Task: estimate the EAM (force field) result for Mg2Pb in Fm-3m (at 1.5 GPa).
Answer: volume 29.2 Å³/atom
In the lab, Mg2Pb (Fm-3m) at ambient pressure shows a volume of 26.62 Å³/atom (diffraction).

Q: What does PW91 give for ScGe2TaO6 in Fm-3m, No. 225?
A: The computed smallest direct gap is 1.632 eV.

Task: estimate the rev-vdW-DF2 result for Sc2Ge2Te5 in P-3m1, No. 164 ((0001) in-plane biaxial strain of -1.2%).
Answer: energy relative to the unstrained cell 2.288 meV/atom and mean in-plane stress, positive in tension -1.047 GPa

Q: What does PBEsol give for corundum-type Ti2O3 in R-3c?
A: The density of states within about 0.2 eV of the Fermi level is 0.556 states/eV per atom.

Q: What does PBE give for Sc2In2AlGaN6 in Pm, No. 6 ((010) in-plane biaxial strain of +0.5%)?
A: The longest distance from Sc to its first shell of neighbours is 2.374 Å and the strain normal to the (010) plane is -0.257 %.

Q: What does vdW-DF-cx give for cubic aluminum trifluoride ((001) in-plane biaxial strain of -3%) (remark: doubtful)?
A: The hole mass (harmonic mean over directions) is 2.610 m_e.

Q: What does PBEsol give for VWO5 in I4mm?
A: The volume is 16.5 Å³/atom.

Q: What does PET-OMat-S (machine-learned potential) give for LiMgAs in P4/nmm?
A: The shear modulus (Hill average) is 39.18 GPa, the Young's modulus (Hill average) is 93.98 GPa, the elastic constant C11 is 119.1 GPa, the elastic constant C12 is 15.71 GPa, the elastic constant C13 is 26.13 GPa and the elastic constant C33 is 95.45 GPa.

Q: What does PET-OMat-S (machine-learned potential) give for Sc6Cr2CN in Fm-3m, No. 225?
A: The volume is 18.0 Å³/atom.

Task: estimate the PBEsol result for Nb2W3C2N3 in Pm, No. 6 ((010) in-plane biaxial strain of +3%).
Answer: density of states within about 0.2 eV of the Fermi level 0.165 states/eV per atom

Q: What does PBEsol give for a 2D sheet of TiSSe?
A: The work function is 5.48 eV.

Task: estimate the PBEsol result for BaSrNiWO6 in F-43m, No. 216 (-1.6% uniaxial strain parallel to [001]).
Answer: largest spin moment on one atom 1.575 μB, energy relative to the unstrained cell 2.058 meV/atom and uniaxial stress, positive in tension -3.190 GPa

Task: estimate the PBE+D3(BJ) result for In3GaTeSe3 in P3m1, No. 156 ((0001) in-plane biaxial strain of +2.4%).
Answer: energy relative to the unstrained cell 7.146 meV/atom and mean in-plane stress, positive in tension 1.580 GPa

Task: estimate the rev-vdW-DF2 result for In2TeSe in P-6m2, No. 187 ((0001) in-plane biaxial strain of +1.5%).
Answer: computed band gap 0.00 eV

Task: estimate the PBE result for Cs5NaSe3 in P-62m, No. 189 (remark: doubtful).
Answer: hole mass (harmonic mean over directions) 0.925 m_e

Q: What does PBEsol give for PbFCl in P63/mmc, No. 194 (-0.5% uniaxial strain parallel to [0001]) (remark: doubtful)?
A: The electron effective mass is 0.59 m_e.

Task: estimate the PBE result for cubic monostrontium ruthenate in Pm-3m, No. 221 (P = 7.5 GPa).
Answer: magnetic moment 0.30 μB/atom
Measurements on SrRuO3 (Pnma) at ambient pressure find a saturation moment per atom of 0.32 μB.

Task: estimate the PET-OMat-S (machine-learned potential) result for W5Mo2N7 in P-6m2 (-2% uniaxial strain along [0001]).
Answer: volume 10.3 Å³/atom

Task: estimate the GLLB-SC result for SrSc2SnO6 in R32, No. 155 (P = 4 GPa).
Answer: computed smallest direct gap 3.318 eV

Task: estimate the LDA result for Ti3Pt2CuAl6 in Imm2, No. 44.
Answer: longest distance from Pt to its first shell of neighbours 2.880 Å

Q: What does PET-MAD-S 1.6 (machine-learned potential) give for BePbAs2 in R3m, No. 160?
A: The volume is 23.8 Å³/atom.

Q: What does SevenNet-l3i5 (machine-learned potential) give for wolfram?
A: The longitudinal speed of sound in a polycrystal is 4.847 km/s, the transverse speed of sound in a polycrystal is 2.192 km/s and the elastic Debye temperature is 290.8 K.
Measurements on W (Im-3m) find a longitudinal speed of sound of 5221 m/s (293 K, annealed), a transverse speed of sound of 2.89 km/s (polycrystal, 295 K) and a Debye temperature of 380.7 K (from elastic constants, from room-temperature ultrasonic elastic constants).

Task: estimate the PBEsol result for Ag2Ge2O3 in R-3m (at 1.5 GPa).
Answer: change in volume -1.657 %

Task: estimate the PBEsol result for yttrium orthotantalate in P-4m2, No. 115 (P = 4.5 GPa).
Answer: lattice constant a 3.535 Å, lattice constant c 5.276 Å, density 8.406 g/cm³, mean distance to the nearest neighbour 2.095 Å, shortest distance from Ta to its first shell of neighbours 2.022 Å and longest distance from Ta to its first shell of neighbours 2.245 Å
Experiment gives YTaO4 (phase not stated) at ambient pressure a density of 7.5 g/cm³ (Nb-activated phosphor).

Q: What does PBE give for HfZrTiN3 in Imm2, No. 44 ((001) in-plane biaxial strain of +1.5%)?
A: The density of states within about 0.2 eV of the Fermi level is 0.390 states/eV per atom.

Task: estimate the rev-vdW-DF2 result for SbSBr in Pnma (on the lattice of SbSI) (remark: doubtful).
Answer: hole mass (harmonic mean over directions) 1.020 m_e

Q: What does r²SCAN+rVV10 give for MgCdCu2O4 in P4mm, No. 99 (P = 2.5 GPa)?
A: The change in volume is -5.792 %.

Q: What does PET-OMAD-S (machine-learned potential) give for CoNiSi4 in C2/m, No. 12 ((010) in-plane biaxial strain of -3%)?
A: The volume is 12.2 Å³/atom.

Q: What does PBE+D3 give for Ga2AlP2Sb in I-4m2?
A: The electron effective mass is 0.08 m_e.

Task: estimate the PBEsol result for HgSb3 in Pm-3m, No. 221 (remark: doubtful).
Answer: mean Fermi velocity 6.659 10⁵ m/s

Q: What does CHGNet 0.3.0 (machine-learned potential) give for zirconium(IV) silicate in Cmmm, No. 65?
A: The volume is 10.5 Å³/atom.
As measured, ZrSiO4 (I41/amd) has a volume of 10.94 Å³/atom (diffraction).

Q: What does SevenNet-l3i5 (machine-learned potential) give for CrMnSTe in P3m1?
A: The bulk modulus is 63 GPa.